Calculated properties

As measured, Cu2La (P6/mmm) at ambient pressure has a volume of 20.76 Å³/atom (diffraction). Within GGA-PBEsol, Cu2La in P6/mmm, No. 191 (under an applied pressure of 4.5 GPa) is found to have an atomic volume of 18.6 Å3/atom.
C15 Al2Y (under an applied pressure of 2 GPa) was studied in r2SCAN meta-GGA, where its atomic volume equals 19.7 Å3/atom.
AlAs3Ga2 in I-4m2, No. 119 (+3% [110] uniaxial strain) was studied in SevenNet-l3i5+D3(BJ) (machine-learned potential), where its atomic volume equals 23.1 Å3/atom.
Within GGA-PBEsol, Mn3NiP in P4/mmm, No. 123 (remark: not the ground state) is found to have an atomic volume of 14.3 Å3/atom.
Within GGA-PBE, AgBrIK in R3m, No. 160 is found to have an atomic volume of 33.8 Å3/atom.
Within GFN1-xTB (tight binding), ordered Ga0.5Al0.25In0.25As0.75Sb0.25 in Pmm2, No. 25 (ε_biax = -3% in the (010) plane) is found to have an atomic volume of 23.8 Å3/atom.
N2SnZn in R3m, No. 160 was studied in SevenNet-0 (machine-learned potential), where its atomic volume equals 14.1 Å3/atom.
Within SevenNet-l3i5 (machine-learned potential), C2TaZr in P4/nmm, No. 129 is found to have an atomic volume of 12.2 Å3/atom.
BaHf2O6Pb in P4/mmm, No. 123 (under an applied pressure of 5 GPa) was studied in MACE-MPA-0+D3(BJ) (machine-learned potential), where its atomic volume equals 14.0 Å3/atom.
C4Nb3Ti3 in P-3m1, No. 164 was studied in GGA-PBEsol, where its atomic volume equals 12.5 Å3/atom.
Within r2SCAN meta-GGA, AlBa2NbO6 in P4/mmm, No. 123 (under an applied pressure of 7.5 GPa) is found to have an atomic volume of 12.4 Å3/atom.
ordered Mg0.5Zn0.5O in Cm, No. 8 (ε_biax = -1% in the (010) plane) was studied in GGA-PBEsol, where its atomic volume equals 11.7 Å3/atom.
As measured, SZn (P63mc) has a volume of 19.81 Å³/atom (4-layer polytype, diffraction). Within GGA-PBE, 4H-SZn in P63mc, No. 186 is found to have an atomic volume of 20.1 Å3/atom.
Within CHGNet 0.3.0 (machine-learned potential), Al8AsP3Sb4 in R3m (at 1.5 GPa) is found to have an atomic volume of 24.3 Å3/atom.
Within GGA-PBE, CuFeHf2O6 in R3 is found to have an atomic volume of 12.0 Å3/atom.
ordered Ga0.5Al0.5P in R3m, No. 160 (ordered R3m structure with 12% unlike-atom pairs) was studied in GFN1-xTB (tight binding), where its atomic volume equals 21.9 Å3/atom.